1. GeGaSbTe₄, 2D sheet: DFT (PBE) (remark: doubtful) work function Φ 5.0 eV
2. Hf₂S₂SeTe, 2D sheet: PW91 (remark: doubtful) mean density of states in a window of roughly ±0.2 eV centred on EF 0.103 states/eV per atom
3. trigonal TiSiC₂ (P3m1), under uniaxial strain of -1.6% in the [11-20] direction: DFT (PBEsol) (remark: doubtful) me* 1.02 m_0
4. beta-silicon nitride, under 16 GPa: PET-MAD-S 1.6 (machine-learned potential) V/N 10 Å3/atom; vs observed: Si3N4 (P63/m) at ambient pressure: volume = 10.42 Å³/atom (diffraction)
5. trigonal NiMn₂O₃ (P-3m1): rigid-ion Morse (force field) bulk modulus B 146 GPa
6. tetragonal Al₂YLaO₆ (P4/mmm), under uniaxial strain of -0.8% in the [001] direction: SevenNet-l3i5 (machine-learned potential) total energy per atom referenced to zero strain 0.512 meV atom⁻¹, stress along the uniaxial loading direction (positive for tension) -1.909 GPa
7. wurtzite gallium(III) phosphide (P6₃mc), biaxially strained by -0.5% in the (0001) plane: PBE+D4 (remark: doubtful) me* 0.32 m_0; vs observed: unstrained GaP (zincblende, F-43m): electron mass = 0.35 m_e (X minimum)
8. TiReSe4 (P-6m2): vdW-DF-cx net magnetic moment μ 0.0 μB per atom
9. Co3RhAl4 (Im-3m): r2SCAN meta-GGA enthalpy of formation -0.7 eV atom⁻¹
10. trigonal WTaC (P3m1): PET-OMAD-S (machine-learned potential) V/N 13 Å3/atom
11. gallium(II) selenide (GaSe), 2D sheet, at the lattice parameters of GaTe: DFT (PBEsol) valence band maximum below the vacuum level 5.7 eV
12. orthorhombic ordered Cd₀.₂₅Zn₀.₇₅Se (Pmm2), biaxially strained by +3.6% in the (100) plane: HSE06@PBE calculated smallest valence-to-conduction band gap at the same k-point 1.345 eV; vs observed: Cd0.25Zn0.75Se (alloy, F-43m): band gap = 2.46 eV (film, 15 K, photoluminescence)
13. tetragonal Cd₃AgCu₃Co (P4mm): DFT (PBE) (remark: not the ground state) mass density 9.050 g/cm3, average nearest-neighbor distance 2.682 Å, lattice constant a 4.181 Å, lattice parameter c 7.292 Å, average nearest-neighbor distance at the 12-coordinate Cu site 2.764 Å
14. tetragonal MoZrHf₂N₄ (P4mm): DFT (PBE) enthalpy of formation -1.4 eV atom⁻¹
15. rhombohedral MgSiPAs (R3m), biaxially strained by +3% in the (0001) plane: LAK (remark: doubtful) total energy per atom referenced to zero strain 15.31 meV atom⁻¹
16. orthorhombic FeCo (Cmmm): DFT (PBE) enthalpy of formation 0.0 eV atom⁻¹
17. orthorhombic Sn₂CdMgO₆ (Pmn2₁): MACE-MPA-0 (machine-learned potential) enthalpy of formation -1.9 eV atom⁻¹
18. cubic KCsSiF₆ (F-43m), +1.5% uniaxial deformation along [110], cell otherwise fixed: DFT-LDA calculated band-gap energy 6.8 eV
19. monoclinic ordered Mg₀.₃₇₅Zn₀.₆₂₅S (Pm), biaxially strained by -1% in the (100) plane: r2SCAN meta-GGA longest Zn bond length in the first coordination shell 2.374 Å, lattice strain perpendicular to the (100) planes 0.908 %
20. tetragonal HgAu₂SiTe₄ (I-42m): r2SCAN meta-GGA C44 23.59 GPa, isotropic Poisson ratio (VRH) 0.363, polycrystalline P-wave velocity 3.102 km/s, aggregate shear-wave velocity VS 1.438 km/s, Debye temperature ΘD from the average sound velocity 153.6 K
21. cubic SnLi₂Mg (Fm-3m): DFT (PBE) (remark: without LO-TO splitting) highest Γ-point phonon frequency 330 cm-1
22. lonsdaleite (carbon): rSCAN me* 0.37 m_0; vs observed: C (diamond, Fd-3m): electron mass = 0.386 m_e (single crystal, conductivity, time-resolved cyclotron resonance)
23. trigonal HgCdSTe (P3m1), biaxially strained by -2% in the (0001) plane: DFT (PBEsol) lattice strain perpendicular to the (0001) planes 1.656 %
24. L12 AuPd₃: MACE-MPA-0 (machine-learned potential) (remark: without LO-TO splitting) highest Γ-point phonon frequency 183 cm-1